Computed values

With DFT (PBEsol), we obtain for tetragonal K2TiMoO6 (potassium titanium molybdenum oxide) (space group No. 123) (at 15 gigapascals) a cell volume per atom of 11.1 Å³/atom.
With PW91, we obtain for a 2D sheet of YI3 (yttrium iodide) a lowest Γ-point phonon frequency excluding acoustic modes (imaginary reported as negative) of 29.82 cm^-1.
Calculations on R8 Si (space group No. 148) with DFT (r2SCAN) yield a cell volume per atom of 18.1 Å³/atom. In experiments on Si (Fd-3m), the volume is 20.02 Å³/atom (diffraction).
Calculations on MgZnSe2 (space group P3m1) (+1.6% biaxial strain in the (0001) plane, other dimensions held) with PET-OMAD-S+D3(BJ) (machine-learned potential) yield a strain energy E_s of 4.606 meV atom⁻¹ and a mean biaxial stress (tension positive) of 1.915 GPa.
With r²SCAN+rVV10, we obtain for HfPtS4 (space group P2/m) (-1.2% biaxial strain in the (100) plane) an average electron effective mass of 0.43 m₀.
Calculations on TaP (space group Fm-3m) with MACE-MPA-0 (machine-learned potential) yield a compression modulus of 208 GPa. As measured, TaP (I41md) has a bulk modulus of 225 GPa (synchrotron XRD in a diamond anvil cell).
Calculations on tetragonal Al3PAs2 (space group No. 119) (+1.5% uniaxial deformation along [100]) with PET-MAD-S 1.6+D3(BJ) (machine-learned potential) yield a cell volume per atom of 21.9 Å³/atom.
With PET-OMat-S (machine-learned potential), we obtain for AuScO2 (space group P63/mmc) (+1.5% biaxial strain in the (0001) plane) a strain energy E_s of 3.546 meV atom⁻¹ and a mean biaxial stress (tension positive) of 2.705 GPa.
With DFT (PBE), we obtain for Pb3SnTi2O9 (space group P4mm) a C13 of 50.42 GPa, a C33 of 50.58 GPa, a C44 of 20.92 GPa, a VRH Poisson's ratio of 0.297, a polycrystalline longitudinal elastic wave velocity v_l of 3.858 km s⁻¹ and a shear sound speed (polycrystalline) of 2.074 km s⁻¹.
Calculations on rhombohedral V2Nb3Ta2C7 (vanadium niobium tantalum carbide) (space group No. 160) with PET-OMat-S (machine-learned potential) yield a lowest Γ-point phonon frequency excluding acoustic modes (imaginary reported as negative) of 67.15 cm^-1.
With SevenNet-l3i5 (machine-learned potential), we obtain for CsCl-type CoAl a polycrystalline longitudinal elastic wave velocity v_l of 6.975 km s⁻¹, a shear sound speed (polycrystalline) of 3.759 km s⁻¹ and a Debye temperature from elastic constants of 551.5 K. Experimentally, it has a Debye temperature of 630 K (calorimetric, adiabatic low-temperature calorimetry).
Calculations on cubic W (space group No. 229) with DFT (LDA) yield a cell volume per atom of 15.4 Å³/atom. In the lab, it shows a volume of 15.85 Å³/atom (diffraction).
With HSE06@PBE, we obtain for trigonal ZnS (zinc sulfide) (space group No. 156) (-3.6% uniaxial deformation along [0001]) a calculated smallest direct gap of 3.316 eV. Experimentally, ZnS (sphalerite, F-43m) has a band gap of 3.8 eV (p-type).
Calculations on cubic K4SnS4 (potassium tin sulfide) (space group No. 215) (-0.75% (001) biaxial strain) with RPBE yield a calculated energy gap of 1.85 eV.
With MACE-MPA-0 (machine-learned potential), we obtain for tetragonal WS2 (tungsten sulfide) (space group No. 122) a cell volume per atom of 23.4 Å³/atom. In the lab, WS2 (R3m) shows a volume of 17.74 Å³/atom (diffraction).
With DFT (PBE), we obtain for Sn6TeS2Se3 (space group Cm) an avg. 1NN shell distance (Sn site) of 3.033 angstrom.
With DFT (r2SCAN), we obtain for rhombohedral ordered LiTa0.5Nb0.5O3 (space group No. 148) a calculated smallest direct gap of 3.291 eV.
With LAK, we obtain for spinel MnCr2S4 (space group No. 227) (remark: not the ground state) a net spin moment of 1.57 Bohr magnetons per atom. In the lab, it shows a saturation moment per atom of 0.171 μB (spinel, canted Yafet-Kittel spin structure).
Calculations on Mg3ZnO4 (space group C2/c) with MACE-MPA-0 (machine-learned potential) yield a formation energy of -2.49 eV per atom.
With DFT (PBEsol), we obtain for a sheet of TiPtSe2Te2 a mean density of states in a window of roughly ±0.2 eV centred on E_F of 0.358 states/eV per atom.
With DFT (PBE), we obtain for trigonal Fe-Pd compound Fe5Pd (space group No. 164) a formation energy of 0.12 eV per atom.
With SevenNet-l3i5 (machine-learned potential), we obtain for Fe2RuCd (space group Fm-3m) (remark: without LO-TO splitting) a highest-frequency Γ mode without LO–TO splitting of 172 cm^-1.
Calculations on Nb4CN3 (space group Cmmm) (+2.25% shear strain between [001] and [010]) with DFT (r2SCAN) yield a mean density of states in a window of roughly ±0.2 eV centred on E_F of 0.372 states/eV per atom, a strain energy E_s of 2.206 meV atom⁻¹ and a shearing stress of 2.955 GPa.
Calculations on Pb2HfSnO6 (space group Fm-3m) with DFT (PBE) yield a formation energy of -1.95 eV per atom.